Simulation summary

Formula & Space group & Case & Method & Remark & Result & measured \\
\hline
Tl2Te5 & I4/m & - & r²SCAN & doubtful & mean electron mass 0.16 electron masses & - \\
TbVGe & Pnma & - & GGA-PBE & - & energy of formation -0.48 eV per atom & - \\
TiSn3S4Te4 & R3m & - & PET-OMat-S (machine-learned potential) & - & volume 28.9 Å³ per atom & - \\
HfZr2TiO8 & Pmm2 & at 5 GPa & LDA & - & volume 10.1 Å³ per atom & - \\
CuV2O6 (copper(II) metavanadate) & P-1 & +1.5% equibiaxial strain in (010), other strain components zero & GGA-PBEsol & - & largest spin moment on one atom 0.562 μB; energy relative to the unstrained cell 3.168 meV/atom & unstrained CuV2O6 (triclinic, P-1): ordered moment 0.72 μB (for Cu, 0 K, powder neutron diffraction with NMR extrapolation) \\
Li4V3Zn3O12 & F222 & - & PBE+U & - & largest spin moment on one atom 0.960 μB & - \\
ordered Cd0.75Zn0.25S & P3m1 & (0001) in-plane biaxial strain of -2.4% & PET-OMAD-S (machine-learned potential) & - & energy relative to the unstrained cell 8.641 meV/atom; mean in-plane stress, positive in tension -2.501 GPa & - \\
MoTa3Co8 & P3m1 & - & MACE-MPA-0 (machine-learned potential) & - & bulk modulus 221 GPa & - \\